DFT results

* La2Fe3Co2Ni12 (space group R-3m): r²SCAN energy of formation -0.1 eV per atom
* SrAuGe (space group Imm2): GGA-PBE energy of formation -0.7 eV per atom
* palladium(II) sulfide (space group P4_2/mmc): r²SCAN volume 19 Å³ per atom [expt.: PdS (P42/m): volume 17.07 Å³/atom (diffraction)]
* Rb4Na15LiO10 (space group C2): HSE calculated band gap 3.4 eV